When wolframite-type MgWO$_{4}$ (P2/c) (+1% (001) biaxial strain, out-of-plane dimension fixed) is calculated with DFT-HSE06, the calculated smallest direct gap is 4.948 eV, the hole mass (harmonic mean over directions) is 2.401 m_e, the energy relative to the unstrained cell is 1.779 meV/atom and the mean in-plane stress, positive in tension is 3.084 GPa. In experiments on unstrained MgWO4 (wolframite, monoclinic, P2/c), the band gap is 4.06 eV.

We ran DFT-PBEsol on KLaTi$_{2}$O$_{6}$ (Amm2) (lattice parameters set to KLaHf$_{2}$O$_{6}$ values) and found that its calculated smallest direct gap is 2.836 eV.

We ran B3LYP on AgTaO$_{3}$ (Pm-3m) (lattice parameters set to KTaO$_{3}$ values) and found that its calculated smallest direct gap is 4.027 eV, its shear modulus (Hill average) is 97.29 GPa, its Young's modulus (Hill average) is 250.4 GPa, its elastic constant C11 is 394.1 GPa, its elastic constant C12 is 96.67 GPa and its elastic constant C44 is 72.75 GPa.

We ran LAK on SrK$_{6}$F$_{8}$ (R-3) and found that its calculated smallest direct gap is 5.877 eV.

We ran rev-vdW-DF2 on CdBi$_{2}$S$_{4}$ (R-3m) and found that its calculated smallest direct gap is 0.743 eV.

We ran HISS on PbBaO₂ (P4/mmm, tetragonal) (fixed BaCaO₂ cell) and found that its calculated smallest direct gap is 1.278 eV, its shear modulus (Hill average) is 47.93 GPa, its Young's modulus (Hill average) is 127.6 GPa, its elastic constant C11 is 183.4 GPa, its elastic constant C12 is 121.4 GPa and its elastic constant C13 is 73.15 GPa.

When Be$_{3}$CdHg$_{3}$S$_{7}$ (R3m) (+0.5% strain applied along the [0001] axis) is calculated with DFT-HSE06, the calculated smallest direct gap is 1.164 eV.

We ran HISS on C₁₂H₈AgN₅O₃ (#5) and found that its calculated smallest direct gap is 3.824 eV and its hole mass (harmonic mean over directions) is 4.566 m_e.

When ordered Ga$_{0.8}$Al$_{0.2}$Sb (Cm) ((11-20)-plane biaxial strain: +0.8%) is calculated with DFT (LDA) (remark: doubtful: the gap is so narrow that the bands may be crossed or inverted), the calculated smallest direct gap is 0.137 eV. As measured, Ga0.8Al0.2Sb (alloy, F-43m) has a band gap of 0.94 eV (300 K, cast ingot, p-type 8.6e17 to 2.8e18 cm-3, optical).

We ran r2SCAN0 on PbS (P63mc) and found that its calculated smallest direct gap is 1.637 eV. In experiments on PbS (rocksalt, Fm-3m), the smallest direct gap is 0.41 eV (300 K).

We ran GW (G0W0 from r2SCAN) on MgAl2O4 (R3m) and found that its calculated smallest direct gap is 7.690 eV.

When C$_{7}$H$_{6}$N$_{4}$S$_{3}$ (P-1) is calculated with HSE12s, the calculated smallest direct gap is 2.799 eV.